Experimentally, SrAl2O4 (P21) at ambient pressure has a band gap of 6.5 eV. DD-r2SCANH gives orthorhombic strontium monoaluminate (Pnma) (at 2.5 GPa) a calculated minimum direct band gap of 7.822 eV.
HSE06 gives tetragonal ordered InP<sub>0.8</sub>Sb<sub>0.2</sub> (I-4m2) (-3% biaxial strain in the (001) plane) a calculated minimum direct band gap of 0.705 eV.